{"compound": "MgZnSe2", "space_group": "R3m", "method": "r2SCAN+rVV10", "cell volume per atom [Å³ per atom]": 24.2}
{"compound": "La2NiSnO6", "space_group": "P2_1/c, no. 14", "method": "r2SCAN+U", "cell volume per atom [Å³ per atom]": 12.9}
{"compound": "Be2SiO4", "space_group": "R-3, no. 148", "method": "DFT-r2SCAN", "cell volume per atom [Å³ per atom]": 8.8, "observed": "volume 8.85 Å³/atom (diffraction)"}
{"compound": "Sr3Ru2O7", "space_group": "Ccce", "method": "DFT-r2SCAN", "cell volume per atom [Å³ per atom]": 13.1, "observed": "Sr3Ru2O7 (I4/mmm): volume 12.96 Å³/atom (diffraction)"}
{"compound": "Ba2YFeO6", "space_group": "Fm-3m", "method": "r2SCAN+U", "cell volume per atom [Å³ per atom]": 13.8}
{"compound": "GaAlTeO6", "space_group": "P4_2nm, no. 102", "method": "DFT-r2SCAN", "cell volume per atom [Å³ per atom]": 10.0}
{"compound": "Ca2Mg(BO3)2", "space_group": "C2/m, no. 12", "method": "DFT-r2SCAN", "cell volume per atom [Å³ per atom]": 10.3}
{"compound": "BiSeBr", "space_group": "Pnma, no. 62", "method": "r2SCAN+rVV10", "cell volume per atom [Å³ per atom]": 29.8}